At the DFT-PBE level, a (10-10)-oriented rhombohedral Ni-Pt compound NiPt surface (R-3m, no. 166) (d_slab = 6.3 Å) shows a vacuum work function of 5.3 eV.
At the DFT-PBE level, the (110) surface of Mo (Im-3m) (11.1 Å film) shows a vacuum work function of 4.5 eV. When it is measured, the work function is 4.95 eV ((110) face).
At the DFT-PBEsol level, a (11-20)-oriented hexagonal ordered Zr0.5Ti0.5N surface (P-6m2, no. 187) (d_slab = 6.1 Å) shows a vacuum work function of 3.6 eV.
At the DFT-PBEsol level, a (001)-oriented tetragonal TaZr2C2N surface (I4/mmm, no. 139) (d_slab = 13.7 Å) shows a vacuum work function of 3.1 eV.
At the DFT-PBE level, a (110)-oriented orthorhombic Fe-Co-Pd compound FeCoPd2 surface (Pmmm, no. 47) (d_slab = 4.4 Å) shows a vacuum work function of 4.9 eV.
At the MS2 level, the (0001) surface of alpha-Ti (P63/mmc) (18.3 Å film) shows a vacuum work function of 4.6 eV. In the lab, the (0001) surface of Ti (P63/mmc) shows a work function of 4.45 eV (hcp, (0001) face).
According to DFT-PBE, a (0001)-oriented trigonal TaGeSi surface (P3212, no. 153) (d_slab = 8.9 Å) has a vacuum work function of 4.3 eV.
At the DFT-PBEsol level, the (111) surface of cubic cadmium hydride (CdH2) (Fm-3m, no. 225) (d_slab = 17.5 Å) (remark: doubtful: the cells may differ in a second way, such as a distortion that only some of them made, so their differences needn't come from the stated change) shows a vacuum work function of 4.1 eV.
According to DFT-PBEsol, the (100) surface of monoclinic niobium arsenide (NbAs2) (C2/m, no. 12) (d_slab = 12.2 Å) has a vacuum work function of 4.7 eV.
According to DFT-PBEsol, a (111)-cut slab of Sr-Bi compound SrBi3 (≈12 Å thick, Bi → Sn substitution at the outermost Bi sites) has a vacuum work function of 3.4 eV.
At the DFT-PBE level, the (100) surface of CoWP (Pnma) (8.7 Å film) shows a vacuum work function of 4.9 eV.
At the DFT-PBE level, a (110)-oriented cubic Mg-Ag compound MgAg surface (Pm-3m, no. 221) (d_slab = 11.4 Å) shows a vacuum work function of 4.0 eV.